{"formula": "LaAuInGa2", "sg": "C2, #5", "xc": "r²SCAN+SOC", "volume [Å³ per atom]": 22.1}
{"formula": "PbBr2 (lead bromide)", "sg": "Fm-3m, #225", "experiment": "PbBr2 (Pnma): volume = 30.32 Å³/atom (diffraction)", "xc": "PET-OMAD-S (machine-learned potential)", "volume [Å³ per atom]": 32.1}
{"formula": "Ba2AgCu", "sg": "R3m, #160", "case": "-1% isotropic strain within the (11-20) plane", "xc": "PBEsol", "volume [Å³ per atom]": 36.0}
{"formula": "FeMn3B2", "sg": "Fmm2, #42", "case": "+2% isotropic strain within the (001) plane", "xc": "PET-OMat-S (machine-learned potential)", "volume [Å³ per atom]": 9.0}
{"formula": "CoNi2Ga3", "sg": "P4/mmm, #123", "case": "pressure: 8 GPa", "xc": "AM05", "volume [Å³ per atom]": 11.2}
{"formula": "Ge2SnTe3S", "sg": "Cm", "xc": "PBEsol", "volume [Å³ per atom]": 27.6}
{"formula": "InBNP", "sg": "P3m1, #156", "case": "pressure: 10 GPa", "xc": "PBEsol0", "volume [Å³ per atom]": 12.7}
{"formula": "TaVN2", "sg": "P-6, #174", "xc": "PBEsol", "volume [Å³ per atom]": 10.3}